crystal  symmetry  system  measured  theory  atomic volume [Å^3/atom]
cinnabar-type CdTe  P3121  -  CdTe (F-43m): volume 34.01 Å³/atom (diffraction)  HISS  31.0
Mg4Pt2GaSi  P-6m2  -  -  PET-OMAD-S (machine-learned potential)  17.1
MgCaPH  R-3m, #166  under biaxial strain of -1% in the (11-20) plane  -  HSE06 hybrid DFT  18.3
KHI2  I4/mcm, #140  under biaxial strain of +1.5% in the (001) plane  -  PET-OMat-S (machine-learned potential)  37.8
LaAgCdSb2  P3m1  at 2 GPa  -  HSE06 hybrid DFT  27.8
MgPb3S3Se  R3m, #160  -  -  PET-MAD-S 1.6 (machine-learned potential)  25.0
Ca2Pd3Ga  R-3m  -  -  SCAN  18.5
Pb2BeMgP4  I-4, #82  -  -  MS1  23.6
Mo2Ti3  R-3m, #166  under biaxial strain of +2% in the (0001) plane  -  HISS  16.6
body-centered tetragonal indium metal  -  -2% uniaxial strain parallel to [001]  unstrained In (I4/mmm): volume 26.14 Å³/atom (diffraction)  PBEsol+D3(BJ)  24.2
ordered Mg0.5Zn0.5Se  R-3m, #166  under biaxial strain of -1% in the (0001) plane  -  AM05  19.1
WFe2Ni  P4/mmm  at 2.5 GPa  -  DFT (PBEsol)  11.3
PbIn2Br2I2  C2/m, #12  under biaxial strain of +2.4% in the (100) plane  -  DFT (PBEsol)  37.8
TlIn3H4S4  P1  -  -  rVV10  22.9
wurtzite cadmium(II) selenide  P63mc, #186  under biaxial strain of -1% in the (11-20) plane  unstrained CdSe (P63mc): volume 28.05 Å³/atom (diffraction)  bond-order (force field)  27.4
alpha-molybdenum monoboride  -  -  volume 10.23 Å³/atom (diffraction)  optB86b-vdW  10.3
hexagonal tungsten silicide  -  -  WSi2 (I4/mmm): volume 13.48 Å³/atom (diffraction)  optB88-vdW  13.8
Au5Y  F-43m, #216  -  -  MS1  18.9
Al4B2As3Sb3  P3m1, #156  -  -  r²SCAN+SOC  23.1
Ga2Ni2ScCa  P-3m1, #164  -  -  MACE-MPA-0 (machine-learned potential)  18.3
Ti4PbO9  C2, #5  -  -  MACE-MPA-0 (machine-learned potential)  14.4
KNa3Te2  P-4m2  -  -  DFT (PBEsol)  35.0
BiCdAg  C2/m, #12  -  -  r²SCAN+SOC  25.9
TiBaN2  I-42d, #122  -  -  r²SCAN+D3(BJ)  16.8